Calculated properties

[r2SCAN+rVV10] SnFeCsS3 [Cmcm]: largest atom-resolved magnetic moment = 3.36 μ_B, spontaneous magnetization = 0.00 T, energetic preference for ferromagnetism over the lowest-lying alternative ordering = -147 meV per magnetic atom
[DFT-r2SCAN] K2ReMnH6 [Fm-3m]: largest atom-resolved magnetic moment = 3.89 μ_B, spontaneous magnetization = 0.00 T, energetic preference for ferromagnetism over the lowest-lying alternative ordering = -58 meV per magnetic atom
[DFT-r2SCAN] L10 PtNi: largest atom-resolved magnetic moment = 0.97 μ_B, spontaneous magnetization = 0.57 T, magnitude of the spin polarization at the Fermi level = 61 %, energetic preference for ferromagnetism over the lowest-lying alternative ordering = 37 meV per magnetic atom [measured: Ni0.5Pt0.5 (alloy, Fm-3m): ordered moment = 0.28 μB (for Ni, magnetic diffuse neutron scattering), saturation moment per atom = 0.22 μB (average moment per atom)]
[r2SCAN+U] Sr2CrO3 [Cmcm]: largest atom-resolved magnetic moment = 2.79 μ_B, spontaneous magnetization = 0.00 T, energetic preference for ferromagnetism over the lowest-lying alternative ordering = -207 meV per magnetic atom